Computed values

VZrPt2S8 in P3m1 by r2SCAN+D3(BJ) => net spin moment 0.09 μB/atom
Gd2CN2O2 in P-3m1, -0.75% biaxial strain in the (0001) plane by DD-RSH-CAM => net spin moment 2.00 μB/atom
CsPrS2 in R-3m by BEEF-vdW => net spin moment 0.50 μB/atom
TiTaNiGa5 in P4/mmm, on the lattice of TiTaNiAl5 by HSE12 => net spin moment 0.40 μB/atom
UAsTe in P4/nmm by r²SCAN => net spin moment 0.85 μB/atom [measured: UAsTe (I4/mmm): saturation moment per atom 0.43 μB (magnetization)]
U2AsN2 in P-3m1 by PBEsol => net spin moment 0.55 μB/atom
V2Pt3S4Se6 in P3m1, -1.5% biaxial strain in the (0001) plane by r2SCAN+D3(BJ) => net spin moment 0.15 μB/atom
Mg4CeNdSi4 in I4/mmm by optB88-vdW+U => net spin moment 0.27 μB/atom
IrMn7 in Fm-3m, +1% uniaxial strain along [001], other dimensions held by PBEsol (remark: doubtful) => net spin moment 0.03 μB/atom
Fe5In in P4/mmm by PBEsol (remark: doubtful) => net spin moment 1.80 μB/atom
Mn3B7O13Br in F-43c, spins 120° order by PBEsol+U => net spin moment 0.00 μB/atom
Rb3NiO2 in P42/mnm, spins ferromagnetic by PBEsol+U => net spin moment 0.17 μB/atom
CoPd3 in R-3m, at 10 GPa by r²SCAN => net spin moment 0.75 μB/atom [measured: CoPd3 (alloy, Fm-3m) at ambient pressure: saturation moment per atom 0.85 μB (magnetic induction)]
Sr2VGeO6 in Fm-3m, +2.25% shear strain between [001] and [110] by PBEsol => net spin moment 0.10 μB/atom
ZnNi5 in P-62m by MS-B86bl => net spin moment 0.40 μB/atom
TiFe4Ir in F-43m, +2.4% uniaxial strain along [001], other dimensions held by rVV10 => net spin moment 1.23 μB/atom
Cr2S2ClI in Pmm2 by vdW-DF-C09 => net spin moment 1.00 μB/atom
MnCu4In in F-43m, spins parallel by PBEsol => net spin moment 0.66 μB/atom
Rb2AgHoF6 in P4/mcc by r²SCAN => net spin moment 0.40 μB/atom
Co3Sn4 in R-3m by r²SCAN => net spin moment 0.23 μB/atom
MnIrP in P-62m by LDA => net spin moment 1.04 μB/atom
Ni8Si in I4/mmm by HSEsol => net spin moment 0.59 μB/atom
W2MoNi in Fm-3m, on the lattice of Ti2MoNi by r²SCAN => net spin moment 0.00 μB/atom
Rh2Ni7 in Fmmm by HSE06 (remark: doubtful: the cell isn't fully relaxed) => net spin moment 0.96 μB/atom
inverse Heusler Mn2CoGe in F-43m, +2.4% uniaxial strain along [110] by PBEsol (remark: doubtful) => net spin moment 0.75 μB/atom [measured: unstrained Mn2CoGe (F-43m): saturation moment per atom 0.7475 μB (polycrystal, 5 K, SQUID)]
FeCo2Ge in P4/mmm by WC => net spin moment 1.30 μB/atom [measured: FeCo2Ge (full-Heusler, Fm-3m): saturation moment per atom 1.425 μB]
EuCa6 in R-3 by r²SCAN => net spin moment 1.11 μB/atom
GdTaO4 in P2/c by optB88-vdW+U+SOC => net spin moment 1.16 μB/atom [measured: GdTaO4 (C2/c): saturation moment per atom 1.147 μB (powder, saturating magnetisation at 2 K and 9 T)]
ScFe5 in P6/mmm, +4.5% shear strain between [1-100] and [11-20] by r²SCAN => net spin moment 1.97 μB/atom
Hg2MnPN4 in Fmm2 by r²SCAN => net spin moment 0.00 μB/atom
V4ZrS10 in P-3m1, -3% biaxial strain in the (0001) plane by rev-vdW-DF2 => net spin moment 0.00 μB/atom
CrTe5 in Cmcm by BEEF-vdW => net spin moment 0.34 μB/atom